WC gives PbSi5C6 [Cm] a calculated Eg (direct) of 1.035 eV.

When Sr2PbO4 (Pbam) is measured, the band gap is 1.75 eV (orthorhombic Pbam, powder, 300 K, UV-Vis diffuse reflectance). GGA-PBEsol gives Sr₂PbO₄ [Pbam, #55] a calculated Eg (direct) of 1.656 eV.

r²SCAN predicts that Cs₃Cl₂Br [Immm, #71] (-3.6% uniaxial strain along [100]) has a calculated Eg (direct) of 5.106 eV.

LDA gives YSc₂AlN₄ [C2, #5] a calculated Eg (direct) of 0.233 eV.

HSE06@PBE gives ordered Sn₀.₅Ge₀.₂₅Si₀.₂₅N [P2₁, #4] (on the lattice of Zn2GeSiN4) a calculated Eg (direct) of 0.662 eV.

GGA-PBEsol gives ZrHf2O6 [C222] (at 1.5 GPa) a calculated Eg (direct) of 4.675 eV.

HSE06@PBE predicts that ordered W₀.₅Mo₀.₅SeTe [P3m1, #156] (+1.5% biaxial strain in the (0001) plane) has a calculated Eg (direct) of 0.843 eV.

RPBE gives ZrSSe [P3m1, #156] a calculated Eg (direct) of 1.250 eV.

LDA predicts that a 2D sheet of GeSe (-1.5% biaxial strain in its plane) (remark: doubtful) has a calculated Eg (direct) of 0.744 eV.

Measurements on unstrained BaTiO3 (tetragonal, P4mm) find a smallest direct gap of 3.05 eV (single crystal, 298 K, from k^2 extrapolation, optical absorption edge). GW (G₀W₀@LDA) predicts that tetragonal BaTiO3 [P4mm] (on the lattice of PbTiO3) has a calculated Eg (direct) of 4.165 eV.

GGA-PBEsol gives Pb₂AsTaO₆ [Amm2, #38] (-2% uniaxial strain along [001]) a calculated Eg (direct) of 1.231 eV.

Measurements on YPdBi (F-43m) find a band gap of 0.1 eV (4.6 K, scanning tunnelling spectroscopy). HSE gives half-Heusler YPdBi [F-43m] a calculated Eg (direct) of 0.549 eV.